CuNpSe2 (P21/c): theory against experiment

Volume
- lab: 21.90 Å³/atom (100 K, diffraction)
- calculated, DFT-LDA: 19.48 Å³/atom
- calculated, DFT (PBEsol): 20 Å³/atom
- calculated, PET-OMat-S (machine-learned potential): 21.8 Å³/atom
- calculated, r2SCAN meta-GGA: 22.26 Å³/atom